Sr$_{5}$Nb$_{4}$O$_{15}$ in P$\bar{3}$c1, No. 165 by DFT (LDA) => E$_{form}$ -3.30 eV atom⁻¹
Si-wadeite (K$_{2}$Si$_{4}$O$_{9}$) by DFT-HSE06 => E$_{form}$ -2.73 eV atom⁻¹ [experiment: K2Si4O9 (phase not stated): formation enthalpy -4315.8 kJ/mol (298 K)]
zircon GdVO$_{4}$ by rev-vdW-DF2 => E$_{form}$ -3.17 eV atom⁻¹
PbFeO(BO$_{3}$) in Pnma, No. 62 by r²SCANh => E$_{form}$ -1.98 eV atom⁻¹
α-SrSiO3 in C2/c by DFT (LDA) => E$_{form}$ -3.35 eV atom⁻¹ [experiment: formation enthalpy -1633 kJ/mol, or -3.386 eV/atom (298 K, Kubaschewski's thermochemical tables)]
rock-salt RbBr in Fm$\bar{3}$m, No. 225 by BLYP => E$_{form}$ -1.86 eV atom⁻¹ [experiment: formation enthalpy -394.6 kJ/mol, or -2.045 eV/atom (cubic, 298 K)]
CaMgSi in Pnma, No. 62 by LAK => E$_{form}$ -0.44 eV atom⁻¹
cubic BaF$_{2}$ in Fm$\bar{3}$m, No. 225 by optB86b-vdW => E$_{form}$ -4.05 eV atom⁻¹ [experiment: formation enthalpy -286.9 kcal/mol (single crystal, 298 K)]
K2CuGa3Se6 in C2/c by DFT-PBEsol => E$_{form}$ -0.79 eV atom⁻¹
BeI$_{2}$ in I4$_{1}$/acd, No. 142 by RPBE (remark: it relaxed far from the starting structure) => E$_{form}$ -0.58 eV atom⁻¹ [experiment: BeI2 (phase not stated): formation enthalpy -192.5 kJ/mol (298.15 K)]
ZrSnS$_{3}$ in Pnma, No. 62 by B3LYP (remark: it relaxed far from the starting structure) => E$_{form}$ -1.30 eV atom⁻¹
LaAl in Cmcm by AM05 => E$_{form}$ -0.40 eV atom⁻¹